Computed values

We ran r2SCAN+rVV10+SOC on Nb₃S₂ (I4/mmm) and found that its mean density of states in a window of roughly ±0.4 eV centred on EF is 0.523 states/eV per atom.
We ran LDA on Si₃C (R3m) (at 10 GPa) and found that its volume is 13.0 Å³/atom.
When RuAuBi2O6 (R3) is calculated with AM05, the volume is 14.3 Å³/atom.
We ran LMBJ on Li₂CdSiSe₄ (I-42m) and found that its calculated smallest valence-to-conduction band gap at the same k-point is 3.060 eV.
We ran revPBE0 on BaCl2 (P-62m) and found that its calculated energy gap is 6.74 eV.
When Ga₂AlN₃ (I-4m2) (-1.5% biaxial strain in the (110) plane) is calculated with HSE06, the calculated smallest valence-to-conduction band gap at the same k-point is 3.820 eV. Experiment gives Ga2AlN3 (alloy, P63mc) a band gap of 4.09 eV (film, photoluminescence peak).
We ran PBEsol+D3(BJ) on CsNaMg2AsP (Imm2) and found that its hole conductivity effective mass (directional harmonic mean) is 0.600 m0 and its enthalpy of mixing ΔH_mix from the P4mm end members CsNaMg₂P₂ and CsNaMg₂As₂ is 1.434 meV/atom.
When ordered In₀.₂₅Al₀.₇₅As (R3m) is calculated with PBEsol, the volume is 24.1 Å³/atom.
We ran LDA on ScAg₂Si₂ (I4/mmm) (remark: doubtful: it includes the strain energy of another functional's geometry) and found that its formation energy from the elements is -0.32 eV/atom.
We ran BEEF-vdW on Ba₂Hg₃Ga (Pmm2) (remark: doubtful) and found that its mean density of states in a window of roughly ±0.2 eV centred on EF is 0.570 states/eV per atom.
We ran r2SCAN+rVV10 on Sc₄HfZrCo₆ (I4/mmm) and found that its net magnetization is 0.22 Bohr magnetons per atom.
We ran PET-OMAD-S (machine-learned potential) on Mg₂Pd₃Sb (P-3m1) and found that its polycrystalline shear modulus in the Voigt-Reuss-Hill approximation is 34.81 GPa, its E_VRH is 94.59 GPa, its C11 is 178.9 GPa, its C12 is 82.21 GPa, its C13 is 71.84 GPa and its C33 is 193.5 GPa.
We ran r2SCAN on Mg2LuAg (F-43m) and found that its ρ(300 K) is 17.7 micro-ohm cm.
We ran r2SCAN on Fe₄Al₃Ge (P4/mmm) and found that its net magnetization is 0.23 Bohr magnetons per atom.
We ran r2SCAN+SOC on Sc₂SbBi (P6₃/mmc) (at 2 GPa) and found that its mean density of states in a window of roughly ±0.2 eV centred on EF is 0.207 states/eV per atom.
When stannous sulfide (I4₁md) is calculated with BLYP, the lowest zone-center optical phonon frequency (negative if imaginary) is -87.41 1/cm.
We ran HSE06 on Sn2GePb5 (R3m) and found that its calculated energy gap is 0.00 eV.
When ordered SnS₀.₂₅Se₀.₇₅ (R-3m) is calculated with PET-OMAD-S (machine-learned potential), the volume is 25.6 Å³/atom.
We ran SevenNet-l3i5 (machine-learned potential) on diindium trisulfide (Imm2) (+1% uniaxial strain along [100]) and found that its volume is 28.1 Å³/atom. As measured, unstrained In2S3 (R-3c) has a volume of 21.83 Å³/atom (diffraction).
We ran GFN1-xTB (tight binding) on 3R graphite (carbon) (at 2 GPa) and found that its calculated energy gap is 0.00 eV. Experimentally, C (diamond, Fd-3m) has a band gap of 5.47 eV (undoped).
We ran PBEsol+DMFT on NbInO2 (R-3m) (on the lattice of VInO2) and found that its largest screened d-shell local moment in the paramagnetic phase is 0.192 μ_B, its maximum equal-time d-shell moment is 1.562 μ_B and its m*/m_band is 1.168.
We ran HSE06 on Cu₂Al₂STe₃ (C2) and found that its calculated energy gap is 2.06 eV.
We ran HSE06 on Zn₄InGaO₇ (P6₃/mmc) (-2.4% biaxial strain in the (0001) plane) and found that its calculated smallest valence-to-conduction band gap at the same k-point is 2.773 eV.
When TaV₂Si₆ (C222) is calculated with r2SCAN+SOC, the formation energy from the elements is -0.44 eV/atom.